PBEsol+D3(BJ) predicts that a (100) thin film of indium bismuthide (approx. thickness 10 Å, P instead of the outermost Bi) has a computed band gap Eg of 0.00 eV.

r2SCAN+D3(BJ) predicts that the (101) surface of AgO (P42/mmc) (5.6 Å film) has a computed band gap Eg of 0.00 eV. In the lab, bulk AgO (P21/c) shows a band gap of 1.0 eV (lower end of a quoted experimental range).

HSE06 predicts that a (11-20)-oriented surface of rhombohedral PbSnSTe (R3m) (8.6 Å thick film) has a computed band gap Eg of 1.30 eV.

PBEsol gives Y4P2S3 (P-6m2) a computed band gap Eg of 0.00 eV.

mBJ predicts that ferroelectric lithium tantalate has a computed band gap Eg of 5.05 eV. In the lab, it shows a band gap of 4.8 eV (powder, UV-vis diffuse reflectance).

HSE06 predicts that a (001) film of SnGeO4 (about 8 Å thick ({101} on the underlying tetragonal axes), with S for the outermost O) has a computed band gap Eg of 1.37 eV.

PBEsol predicts that a (11-20)-oriented surface of hexagonal calcium copper phosphide CaCuP (P6_3/mmc) (6.0 Å thick film) has a computed band gap Eg of 0.51 eV. Experimentally, CaCuP (hexagonal, planar Cu-P sheets, P63/mmc) has a band gap of 0.9 eV (film, optical transmission and reflection).

SCAN predicts that triclinic HfSTe (P-1) has a computed band gap Eg of 0.00 eV.

PBE predicts that a (010)-oriented surface of orthorhombic Ca-Ag-Zn compound Ca2AgZn (Amm2) (4.0 Å thick film) has a computed band gap Eg of 0.00 eV.

HSE06 gives R8 silicon a computed band gap Eg of 0.22 eV. In experiments on Si (diamond cubic, Fd-3m), the band gap is 1.12 eV (300 K, absorptance spectroscopy with Tauc analysis).

HSEsol predicts that cubic sodium silver lithium sulfide Na3AgLi4S4 (P-43m) has a computed band gap Eg of 3.21 eV.

PBE+D3 gives a nanosheet of hexagonal Al2SeS (P6_3mc) (layer number N = 1) a computed band gap Eg of 2.07 eV.

PBEsol gives a (10-10)-oriented surface of trigonal magnesium zinc cadmium oxide Mg3Zn2CdO6 (P31m) (14.9 Å thick film) a computed band gap Eg of 1.57 eV.

HSE06@PBE predicts that a sheet of Ga2SeS (R3m) (2 layers) has a computed band gap Eg of 2.45 eV.

HSE06 gives a (11-20)-oriented surface of ilmenite potassium metaantimonate (11.0 Å thick film) a computed band gap Eg of 3.90 eV.

PBEsol predicts that the (10-10) surface of K2TiF6 (P-3m1) (14.8 Å film) has a computed band gap Eg of 4.96 eV.

HSEsol gives a sheet of CdHgCl4 (C2/m) (1 layer) a computed band gap Eg of 3.96 eV.

HSE06 predicts that a (010)-oriented surface of orthorhombic tin silicide SnSi5 (Imm2) (d_slab = 17.8 Å, hydrogen termination) has a computed band gap Eg of 1.12 eV.

r2SCAN+D3(BJ) gives the (11-20) surface of Ga2AlAs3 (P3m1) (8.0 Å film) a computed band gap Eg of 1.33 eV.

PBEsol predicts that a (11-20)-oriented surface of rhombohedral Fe-Co compound FeCo6 (R-3m) (3.7 Å thick film) has a computed band gap Eg of 0.00 eV.

PBE+D3(BJ) gives a nanosheet of Si3AsP2 a computed band gap Eg of 1.73 eV.

PBE+D3(BJ) gives a sheet of Bi2Te2Se (R-3m) (2 layers) a computed band gap Eg of 0.48 eV. Measurements on bulk Bi2Te2Se (kawazulite, rhombohedral tetradymite-type, R-3m) find a band gap of 0.3 eV (single crystal, 295 K, infrared reflectance with Kramers-Kronig analysis).

HSE06@PBE gives a (11-20)-oriented surface of trigonal gallium aluminum nitride GaAl2N3 (P3m1) (4.7 Å thick film) a computed band gap Eg of 2.72 eV. Measurements on GaAl2N3 (alloy, P63mc) find a band gap of 4.87 eV (film, optical transmittance and reflectance).

PBE gives a (10-10)-oriented surface of α-NaFeO2-type potassium bismuth sulfide (4.8 Å thick film) a computed band gap Eg of 0.52 eV. Experiment gives bulk KBiS2 (R-3m) a band gap of 1.55 eV (powder, diffuse reflectance).

HSE06@PBE gives rhombohedral Ge3Si (R3m) a computed band gap Eg of 0.78 eV.

PBEsol gives a (11-20)-oriented surface of rhombohedral Al4AsSb3 (R3m) (4.3 Å thick film) a computed band gap Eg of 1.48 eV.

PBE gives a (100)-oriented surface of tetragonal Ni-Ag-In compound NiAgIn4 (I422) (13.6 Å thick film) a computed band gap Eg of 0.00 eV.

HSE06 gives a (11-20)-oriented surface of rhombohedral CdHgSTe (R3m) (8.7 Å thick film) a computed band gap Eg of 1.70 eV.

HSE06@PBE gives orthorhombic germanium selenide a computed band gap Eg of 1.13 eV. In experiments on it, the band gap is 1.2 eV (optical).

HSEsol gives cubic barium zirconate a computed band gap Eg of 4.66 eV. Measurements on it find a band gap of 5.3 eV (cubic perovskite).

WC predicts that a (110)-oriented surface of cubic tantalum nickel silicide TaNiSi (F-43m) (9.9 Å thick film) has a computed band gap Eg of 0.00 eV.

PBE0@PBE gives a (10-10)-oriented surface of wurtzite zinc sulfide (10.0 Å thick film) a computed band gap Eg of 4.09 eV. Experimentally, bulk ZnS (2H, P63mc) has a band gap of 3.91 eV (2 K, gap at Gamma).